Computed values

[RPBE] half-Heusler TiCoSn: net magnetic moment = 0.29 μB per atom [experiment: saturation moment per atom = 0.119 μB (C1_b half-Heusler)]
[LDA] CsCl-type ZrRu: net magnetic moment = 0.00 μB per atom
[rev-vdW-DF2] hexagonal MnPtGa in P63/mmc (remark: in its own antiferromagnetic order): net magnetic moment = 0.00 μB per atom [experiment: saturation moment per atom = 0.8767 μB (Ni2In type, powder, 4 K, VSM magnetometry)]
[HSE06] A15 Nb3Pb in Pm-3n: net magnetic moment = 0.25 μB per atom
[LDA] tetragonal TiRh: net magnetic moment = 0.00 μB per atom
[optB86b-vdW] FeOCl in Pmmn (remark: in its own antiferromagnetic order): net magnetic moment = 0.00 μB per atom
[HSEsol] green phase BaEr2CuO5 (remark: in its own antiferromagnetic order; 4f moments left out): net magnetic moment = 0.00 μB per atom
[LAK] pyrophanite (MnTiO3) (remark: in its own antiferromagnetic order): net magnetic moment = 0.00 μB per atom
[r2SCANh] spinel CuRh2S4 in Fd-3m: net magnetic moment = 0.10 μB per atom
[r2SCANh] orthorhombic CuFe2S3 (remark: in its own antiferromagnetic order): net magnetic moment = 0.00 μB per atom
[AM05] rock salt CeS: net magnetic moment = 0.00 μB per atom
[HSE06] orthorhombic WTe2: net magnetic moment = 0.00 μB per atom
[r2SCAN+U] calcite-type FeBO3 in R-3c (remark: in its own antiferromagnetic order): net magnetic moment = 0.00 μB per atom
[HSE06] B2 HfCo in Pm-3m, No. 221: net magnetic moment = 0.49 μB per atom
[vdW-DF-cx] cubic NiO (remark: in its own antiferromagnetic order): net magnetic moment = 0.00 μB per atom
[PBE] rock-salt EuSe in Fm-3m: net magnetic moment = 3.50 μB per atom [experiment: saturation moment per atom = 3.35 μB (powder, saturation magnetization extrapolated to 0 K)]
[AM05] rutile MnF2 in P42/mnm, No. 136 (remark: in its own antiferromagnetic order): net magnetic moment = 0.00 μB per atom
[r2SCANh] CePt2 in Fd-3m, No. 227 (remark: in its own antiferromagnetic order): net magnetic moment = 0.00 μB per atom
[HSE06] ScOs2 in P63/mmc: net magnetic moment = 0.13 μB per atom
[vdW-DF2] B20 FeGe in P213, No. 198 (remark: in its own antiferromagnetic order): net magnetic moment = 0.00 μB per atom [experiment: saturation moment per atom = 0.5 μB (B20, bulk, field-saturated helimagnet)]
[r2SCAN+U] ZnCr2O4 in Fd-3m, No. 227 (remark: in its own antiferromagnetic order): net magnetic moment = 0.00 μB per atom
[LAK] CoTiO3 in R-3 (remark: in its own antiferromagnetic order): net magnetic moment = 0.00 μB per atom
[AM05] Tl2Ba2CaCu2O8 in I4/mmm, No. 139: net magnetic moment = 0.00 μB per atom
[LAK] Ba2BiFeS5 in Pnma, No. 62 (remark: in its own antiferromagnetic order): net magnetic moment = 0.00 μB per atom